DFT results

HSE06 run on trigonal V₂S₂SeTe in P3m1, #156 finished: maximum atom-resolved spin moment = 1.232 μ_B
LDA (VWN) run on 2H-BaMnO₃ in P6₃/mmc, #194 (remark: not the ground state) finished: maximum atom-resolved spin moment = 2.546 μ_B; vs measured: ordered moment 1.31 μB (for Mn, 1.7 K, neutron powder diffraction)
PBE run on cubic Cs₂RuCl₆ in Fm3̄m, #225, +1.5% uniaxial strain along [001] finished: maximum atom-resolved spin moment = 1.231 μ_B
PBE run on orthorhombic Hf₂VSb₃ in Cmcm, #63 finished: maximum atom-resolved spin moment = 0.000 μ_B